DFT results

Calculations on NbMo3Co4Si4 in P1 with r2SCAN yield a calculated density of 8.27 g/cc, an energy relative to competing phases of -6 meV per atom, an E_coh of 5.57 eV/atom and an electronic DOS g(E_F) of 0.42 per eV per atom.
Calculations on Sr9Bi2Te6 in P2_1/c, #14 with HSE06 yield a calculated E_g of 1.54 eV.
With r2SCAN+D4, we obtain for BiSbSe2S in P-6m2, #187 a ΔE_f of -0.34 eV/atom.
Calculations on Mg3Cr2F12 in P2_1/c, #14 with r2SCAN yield a ΔE_f of -3.46 eV/atom.
Calculations on Ac3Cu4Si4 in Immm with PBEsol yield a calculated density of 7.87 g/cc and an electronic DOS g(E_F) of 0.44 per eV per atom.
Calculations on La2Pd2O5 in P4_2/m, #84 with HSE06 yield a net spin moment of 0.00 μB per atom.
With r2SCAN, from the Fermi surface, we obtain for Sc4Fe3Co5 in P-6m2, #187 a directionally averaged Drude plasma energy of 2.94 eV.
With r2SCAN, we obtain for the (311) surface of Sc2ZrGe3 in Cmcm a surface energy γ of 1.16 J/m2.
Calculations on a (111)-oriented Pd6GaO8 surface in Fm-3m, #225 (slab: large) with BEEF-vdW, on RPBE's structures yield an OH adsorption energy (BEEF-vdW) of 0.44 eV, an OOH adsorption energy (BEEF-vdW) of 3.17 eV and a BEEF-vdW adsorption energy difference (OH minus OOH) of -2.73 eV.
With r2SCAN+U, we obtain for Ni5Co3O8 in Im-3m, #229 a net spin moment of 0.00 μB per atom.
Calculations on pyrite-type PbO2 in Pa-3, #205 with r2SCAN yield a weighted surface energy of the Wulff shape of 0.85 J/m2, an equilibrium morphology flatness of 1, an elongation of the equilibrium crystal shape of 1, a sphericity Ψ of the equilibrium particle shape of 0.98 and an energy of formation of a 5 nm nanocrystal of -0.845 eV/atom.
Calculations on Ca2MgWO6 in P2_1/c, #14 with r2SCAN yield an atomic volume of 11.5 A^3/atom. In experiments on it, the volume is 11.60 Å³/atom (293 K, diffraction).
Calculations on a (111)-oriented Ba2LaAlO5 surface in Fmmm, #69 with band alignment in G0W0 (on r2SCAN's bands) (remark: the crystal distorts in a learned potential) yield an IP (G0W0, most stable surface) of 5.47 eV and an EA (G0W0) of 0.41 eV.
With r2SCAN, we obtain for Ti3V5Co8Cu3Si8 in Pmm2, #25 a calculated density of 6.27 g/cc, an energy relative to competing phases of 93 meV per atom and an E_coh of 5.07 eV/atom.
With r2SCAN, we obtain for Si2ON2 in Imm2, #44 a calculated density of 2.78 g/cc, an energy relative to competing phases of 35 meV per atom and an E_coh of 6.15 eV/atom. Measurements on Si2ON2 (Cmc21) find a density of 2.8 g/cm³ (theoretical (fully dense) density).
Calculations on trirutile-type NiTa2O6 with HSE06 yield a largest site-resolved magnetic moment of 1.73 μB, a magnetization of 0.00 T and a ferromagnetic stabilization energy relative to the lowest competing magnetic order of -3 meV per magnetic atom. In the lab, NiTa2O6 (P42/mnm) shows an ordered moment of 1.93 μB (for Ni, at 2 K, by neutron diffraction, on a powder).
With r2SCAN, we obtain for LiNbO3-type LiReO3 a calculated density of 8.00 g/cc, an energy relative to competing phases of 49 meV per atom, an E_coh of 5.39 eV/atom and an electronic DOS g(E_F) of 0.42 per eV per atom.
Calculations on TlSmS2 in R-3m, #166 with r2SCAN+rVV10 yield a ΔE_f of -1.71 eV/atom.
With r2SCAN, we obtain for MgRe2N4 in P6_3/mmc, #194 a modulus of rigidity (G) of 56 GPa and a Young's modulus of elasticity of 153 GPa.
With r2SCAN+rVV10, we obtain for Cs2Cu2TiSnO6 in P21/m a calculated density of 4.83 g/cc, an energy relative to competing phases of 107 meV per atom and an E_coh of 4.79 eV/atom.
Calculations on the (211) surface of TiCr2 in Fd-3m (no spin) with r2SCAN yield a surface energy γ of 3.34 J/m2.
Calculations on a (0001)-oriented RbHf2NbN4 surface in P6_3mc, #186 with r2SCAN yield a surface energy γ of 0.18 J/m2.
With HSE06, we obtain for CdIn10GeTe13Se5 in P1, #1 a calculated E_g of 1.12 eV.
Calculations on Li2LaAlO4 in I-42m with HSE06 yield a net spin moment of 0.00 μB per atom.